Relaxed structures from a DFT study of Y on Pb's site in PbSe (Fm-3m)

They can include metastable forms and reference structures, such as a clean host or a free molecule. Learned potentials proposed many of the starting structures, and made any amorphous part.

A periodic cell (Pb26Se27Y, charge +1), relaxed in r2SCAN+rVV10:
54
Lattice="9.2109 0 -9.2109 0 9.2109 -9.2109 9.2109 9.2109 0" pbc="T T T"
Se 9.202 9.206 -15.518
Se 12.281 12.273 -15.36
Pb 15.348 12.287 -15.353
Se 15.363 15.358 -15.372
Pb 12.296 15.344 -15.341
Pb 9.213 3.084 -12.285
Se 9.204 6.14 -12.276
Se 6.139 9.208 -12.294
Pb 9.207 9.211 -12.296
Se 12.278 9.21 -12.281
Se 9.208 12.276 -12.272
Pb 12.285 12.286 -12.287
Se 15.355 12.271 -12.286
Pb 9.219 15.339 -12.282
Pb 15.351 15.338 -12.291
Se 12.271 15.356 -12.279
Se 9.213 2.879 -9.219
Pb 6.144 3.085 -9.214
Pb 12.278 3.086 -9.213
Se 6.154 6.142 -9.227
Pb 9.216 6.139 -9.21
Se 12.266 6.143 -9.213
Se 2.912 9.208 -9.231
Pb 6.13 9.214 -9.22
Se 9.213 9.209 -9.218
Pb 12.297 9.215 -9.205
Se 15.512 9.212 -9.204
Se 6.157 12.279 -9.224
Pb 9.21 12.301 -9.214
Se 12.27 12.279 -9.212
Pb 6.145 15.34 -9.211
Pb 12.289 15.34 -9.211
Se 9.212 15.534 -9.219
Se 6.155 3.064 -6.158
Se 3.068 6.149 -6.152
Se 9.219 6.141 -6.167
Se 6.148 9.211 -6.154
Se 9.22 12.278 -6.16
Pb 6.129 0.003 -6.129
Pb 3.081 3.087 -6.133
Pb 9.212 3.083 -6.15
Pb 6.143 6.138 -6.137
Pb 3.093 9.215 -6.122
Pb 9.219 9.213 -6.13
Se 12.289 9.21 -6.142
Pb 9.215 15.339 -6.136
Pb 3.089 0 -3.087
Se 3.063 3.064 -3.066
Pb 6.135 3.08 -3.085
Pb 3.084 6.135 -3.073
Se 6.143 6.147 -3.077
Pb 6.12 9.212 -3.093
Se 9.225 9.211 -2.919
Y 9.213 9.211 -0.007

A periodic cell (Pb63Se64Y, charge +1), relaxed in r2SCAN+rVV10:
128
Lattice="-12.2813 0 12.2813 0 12.2813 12.2813 -12.2813 12.2813 0" pbc="T T T"
Y 0.001 -0.002 -0.001
Pb -3.078 3.079 0
Pb -6.14 6.14 0.001
Pb -9.205 9.205 0.002
Se -12.282 12.283 2.905
Pb -3.076 0.001 3.077
Pb -6.141 3.076 3.073
Se -3.068 3.071 3.069
Pb 0 3.078 3.078
Pb -9.206 6.139 3.077
Se -6.14 6.141 3.069
Pb -3.075 6.144 3.075
Pb -12.28 9.204 3.077
Se -9.212 9.212 3.07
Pb -6.138 9.209 3.076
Pb -9.202 12.282 3.08
Pb -6.14 0 6.141
Pb -9.209 3.077 6.141
Se -6.14 3.068 6.141
Pb -3.072 3.076 6.142
Pb -12.281 6.14 6.141
Se -9.212 6.142 6.142
Pb -6.141 6.143 6.141
Se -3.068 6.141 6.141
Pb 0 6.14 6.141
Se -12.281 9.215 6.136
Pb -9.206 9.209 6.144
Se -6.14 9.214 6.142
Pb -3.074 9.209 6.14
Se -15.348 12.282 6.138
Se -9.214 12.282 6.136
Pb -6.14 12.281 6.141
Se -12.281 15.348 6.135
Pb -12.28 12.283 6.166
Pb -9.205 0.001 9.206
Pb -12.281 3.078 9.204
Se -9.212 3.072 9.213
Pb -6.14 3.076 9.209
Se -12.281 6.135 9.222
Pb -9.207 6.144 9.207
Se -6.141 6.142 9.213
Pb -3.075 6.139 9.207
Se -15.348 9.217 9.214
Pb -12.28 9.199 9.202
Se -9.213 9.215 9.215
Pb -6.141 9.209 9.208
Se -3.068 9.211 9.213
Se -18.424 12.282 9.215
Pb -15.365 12.282 9.197
Se -12.281 12.282 9.191
Pb -9.198 12.282 9.2
Se -6.135 12.282 9.216
Pb -3.077 12.282 9.204
Se -15.349 15.347 9.214
Se -9.213 15.349 9.214
Pb -12.281 15.364 9.199
Se -12.28 18.428 9.221
Pb -12.28 21.487 9.209
Se -12.281 2.906 12.282
Pb -9.203 3.078 12.282
Se -15.341 6.135 12.282
Se -9.22 6.136 12.282
Pb -6.14 6.141 12.282
Pb -12.281 6.168 12.281
Se -18.426 9.215 12.282
Pb -15.361 9.2 12.282
Se -12.281 9.186 12.282
Pb -9.199 9.2 12.283
Se -6.134 9.216 12.283
Se -21.656 12.283 12.281
Pb -18.397 12.283 12.283
Se -15.371 12.282 12.281
Pb -12.281 12.281 12.282
Se -9.19 12.282 12.282
Pb -6.164 12.284 12.282
Se -2.905 12.283 12.284
Se -18.427 15.349 12.282
Se -6.134 15.349 12.282
Pb -15.364 15.365 12.282
Se -12.281 15.378 12.281
Pb -9.198 15.365 12.282
Se -15.341 18.428 12.282
Pb -12.281 18.399 12.283
Se -9.22 18.428 12.282
Pb -15.354 21.487 12.283
Se -12.28 21.655 12.282
Se -12.281 6.136 15.342
Se -15.348 9.215 15.35
Se -18.426 12.282 15.349
Se -6.137 12.282 15.349
Se -15.348 15.349 15.35
Se -9.213 15.347 15.35
Se -21.494 15.352 15.35
Se -12.281 18.428 15.342
Pb -12.28 9.199 15.363
Se -9.212 9.217 15.35
Pb -15.364 12.282 15.364
Se -12.28 12.282 15.372
Pb -9.195 12.283 15.367
Pb -18.42 15.355 15.355
Pb -12.28 15.365 15.365
Pb -21.486 18.425 15.358
Se -18.421 18.422 15.351
Pb -15.355 18.421 15.357
Pb -18.421 21.488 15.358
Se -15.349 21.492 15.351
Se -12.28 9.215 18.428
Se -15.347 12.282 18.428
Pb -12.281 12.284 18.398
Se -9.213 12.282 18.425
Se -18.422 15.35 18.422
Se -12.281 15.349 18.428
Pb -21.489 15.355 18.424
Pb -15.353 15.355 18.421
Se -21.493 18.422 18.423
Pb -18.421 18.423 18.423
Se -15.349 18.423 18.422
Pb -21.486 21.488 18.422
Se -18.421 21.496 18.423
Pb -15.354 21.488 18.424
Pb -18.423 15.355 21.49
Se -15.349 15.352 21.495
Pb -21.486 18.42 21.489
Se -18.421 18.422 21.495
Pb -15.355 18.425 21.488
Se -21.492 21.492 21.494
Pb -18.419 21.488 21.49
Se -12.279 12.283 21.657

A periodic cell (Pb26Se27Y, charge +1), relaxed in HSE06:
54
Lattice="9.2109 0 -9.2109 0 9.2109 -9.2109 9.2109 9.2109 0" pbc="T T T"
Se 9.202 9.206 -15.518
Se 12.281 12.273 -15.36
Pb 15.348 12.287 -15.353
Se 15.363 15.358 -15.372
Pb 12.296 15.344 -15.341
Pb 9.213 3.084 -12.285
Se 9.204 6.14 -12.276
Se 6.139 9.208 -12.294
Pb 9.207 9.211 -12.296
Se 12.278 9.21 -12.281
Se 9.208 12.276 -12.272
Pb 12.285 12.286 -12.287
Se 15.355 12.271 -12.286
Pb 9.219 15.339 -12.282
Pb 15.351 15.338 -12.291
Se 12.271 15.356 -12.279
Se 9.213 2.879 -9.219
Pb 6.144 3.085 -9.214
Pb 12.278 3.086 -9.213
Se 6.154 6.142 -9.227
Pb 9.216 6.139 -9.21
Se 12.266 6.143 -9.213
Se 2.912 9.208 -9.231
Pb 6.13 9.214 -9.22
Se 9.213 9.209 -9.218
Pb 12.297 9.215 -9.205
Se 15.512 9.212 -9.204
Se 6.157 12.279 -9.224
Pb 9.21 12.301 -9.214
Se 12.27 12.279 -9.212
Pb 6.145 15.34 -9.211
Pb 12.289 15.34 -9.211
Se 9.212 15.534 -9.219
Se 6.155 3.064 -6.158
Se 3.068 6.149 -6.152
Se 9.219 6.141 -6.167
Se 6.148 9.211 -6.154
Se 9.22 12.278 -6.16
Pb 6.129 0.003 -6.129
Pb 3.081 3.087 -6.133
Pb 9.212 3.083 -6.15
Pb 6.143 6.138 -6.137
Pb 3.093 9.215 -6.122
Pb 9.219 9.213 -6.13
Se 12.289 9.21 -6.142
Pb 9.215 15.339 -6.136
Pb 3.089 0 -3.087
Se 3.063 3.064 -3.066
Pb 6.135 3.08 -3.085
Pb 3.084 6.135 -3.073
Se 6.143 6.147 -3.077
Pb 6.12 9.212 -3.093
Se 9.225 9.211 -2.919
Y 9.213 9.211 -0.007

A periodic cell (Pb26Se27Y, net moment 1 μB), relaxed in HSE06:
54
Lattice="9.2109 0 -9.2109 0 9.2109 -9.2109 9.2109 9.2109 0" pbc="T T T"
Se 9.207 9.213 -15.516
Se 12.285 12.264 -15.357
Pb 15.352 12.294 -15.353
Se 15.362 15.366 -15.37
Pb 12.301 15.335 -15.34
Pb 9.212 3.087 -12.282
Se 9.206 6.148 -12.278
Se 6.136 9.213 -12.293
Pb 9.205 9.209 -12.3
Se 12.272 9.21 -12.277
Se 9.206 12.266 -12.271
Pb 12.286 12.293 -12.287
Se 15.353 12.263 -12.289
Pb 9.216 15.332 -12.284
Pb 15.347 15.334 -12.294
Se 12.27 15.365 -12.279
Se 9.216 2.881 -9.215
Pb 6.148 3.087 -9.216
Pb 12.282 3.092 -9.213
Se 6.152 6.149 -9.224
Pb 9.215 6.132 -9.214
Se 12.264 6.154 -9.212
Se 2.913 9.215 -9.223
Pb 6.127 9.211 -9.222
Se 9.212 9.21 -9.217
Pb 12.3 9.215 -9.204
Se 15.511 9.205 -9.211
Se 6.159 12.268 -9.224
Pb 9.216 12.302 -9.213
Se 12.272 12.272 -9.212
Pb 6.145 15.333 -9.213
Pb 12.286 15.338 -9.21
Se 9.207 15.536 -9.223
Se 6.154 3.056 -6.157
Se 9.218 6.153 -6.167
Se 6.152 9.212 -6.157
Se 9.218 12.271 -6.158
Pb 6.128 0.001 -6.127
Pb 3.085 3.091 -6.131
Pb 9.215 3.09 -6.149
Pb 6.145 6.132 -6.14
Se 3.071 6.157 -6.148
Pb 3.095 9.213 -6.119
Pb 9.222 9.213 -6.129
Se 12.288 9.208 -6.142
Pb 9.217 15.337 -6.14
Pb 3.089 0.001 -3.088
Se 3.062 3.055 -3.066
Pb 6.134 3.089 -3.087
Pb 3.08 6.13 -3.072
Se 6.139 6.157 -3.08
Pb 6.119 9.211 -3.096
Se 9.218 9.205 -2.92
Y 9.212 9.211 -0.007

A periodic cell (Pb26Se27Y, charge +1), relaxed in DD-RSH-CAM:
54
Lattice="9.2109 0 -9.2109 0 9.2109 -9.2109 9.2109 9.2109 0" pbc="T T T"
Se 9.202 9.206 -15.518
Se 12.281 12.273 -15.36
Pb 15.348 12.287 -15.353
Se 15.363 15.358 -15.372
Pb 12.296 15.344 -15.341
Pb 9.213 3.084 -12.285
Se 9.204 6.14 -12.276
Se 6.139 9.208 -12.294
Pb 9.207 9.211 -12.296
Se 12.278 9.21 -12.281
Se 9.208 12.276 -12.272
Pb 12.285 12.286 -12.287
Se 15.355 12.271 -12.286
Pb 9.219 15.339 -12.282
Pb 15.351 15.338 -12.291
Se 12.271 15.356 -12.279
Se 9.213 2.879 -9.219
Pb 6.144 3.085 -9.214
Pb 12.278 3.086 -9.213
Se 6.154 6.142 -9.227
Pb 9.216 6.139 -9.21
Se 12.266 6.143 -9.213
Se 2.912 9.208 -9.231
Pb 6.13 9.214 -9.22
Se 9.213 9.209 -9.218
Pb 12.297 9.215 -9.205
Se 15.512 9.212 -9.204
Se 6.157 12.279 -9.224
Pb 9.21 12.301 -9.214
Se 12.27 12.279 -9.212
Pb 6.145 15.34 -9.211
Pb 12.289 15.34 -9.211
Se 9.212 15.534 -9.219
Se 6.155 3.064 -6.158
Se 3.068 6.149 -6.152
Se 9.219 6.141 -6.167
Se 6.148 9.211 -6.154
Se 9.22 12.278 -6.16
Pb 6.129 0.003 -6.129
Pb 3.081 3.087 -6.133
Pb 9.212 3.083 -6.15
Pb 6.143 6.138 -6.137
Pb 3.093 9.215 -6.122
Pb 9.219 9.213 -6.13
Se 12.289 9.21 -6.142
Pb 9.215 15.339 -6.136
Pb 3.089 0 -3.087
Se 3.063 3.064 -3.066
Pb 6.135 3.08 -3.085
Pb 3.084 6.135 -3.073
Se 6.143 6.147 -3.077
Pb 6.12 9.212 -3.093
Se 9.225 9.211 -2.919
Y 9.213 9.211 -0.007

A periodic cell (Pb26Se27Y, net moment 1 μB), relaxed in DD-RSH-CAM:
54
Lattice="9.2109 0 -9.2109 0 9.2109 -9.2109 9.2109 9.2109 0" pbc="T T T"
Se 9.207 9.213 -15.516
Se 12.285 12.264 -15.357
Pb 15.352 12.294 -15.353
Se 15.362 15.366 -15.37
Pb 12.301 15.335 -15.34
Pb 9.212 3.087 -12.282
Se 9.206 6.148 -12.278
Se 6.136 9.213 -12.293
Pb 9.205 9.209 -12.3
Se 12.272 9.21 -12.277
Se 9.206 12.266 -12.271
Pb 12.286 12.293 -12.287
Se 15.353 12.263 -12.289
Pb 9.216 15.332 -12.284
Pb 15.347 15.334 -12.294
Se 12.27 15.365 -12.279
Se 9.216 2.881 -9.215
Pb 6.148 3.087 -9.216
Pb 12.282 3.092 -9.213
Se 6.152 6.149 -9.224
Pb 9.215 6.132 -9.214
Se 12.264 6.154 -9.212
Se 2.913 9.215 -9.223
Pb 6.127 9.211 -9.222
Se 9.212 9.21 -9.217
Pb 12.3 9.215 -9.204
Se 15.511 9.205 -9.211
Se 6.159 12.268 -9.224
Pb 9.216 12.302 -9.213
Se 12.272 12.272 -9.212
Pb 6.145 15.333 -9.213
Pb 12.286 15.338 -9.21
Se 9.207 15.536 -9.223
Se 6.154 3.056 -6.157
Se 9.218 6.153 -6.167
Se 6.152 9.212 -6.157
Se 9.218 12.271 -6.158
Pb 6.128 0.001 -6.127
Pb 3.085 3.091 -6.131
Pb 9.215 3.09 -6.149
Pb 6.145 6.132 -6.14
Se 3.071 6.157 -6.148
Pb 3.095 9.213 -6.119
Pb 9.222 9.213 -6.129
Se 12.288 9.208 -6.142
Pb 9.217 15.337 -6.14
Pb 3.089 0.001 -3.088
Se 3.062 3.055 -3.066
Pb 6.134 3.089 -3.087
Pb 3.08 6.13 -3.072
Se 6.139 6.157 -3.08
Pb 6.119 9.211 -3.096
Se 9.218 9.205 -2.92
Y 9.212 9.211 -0.007
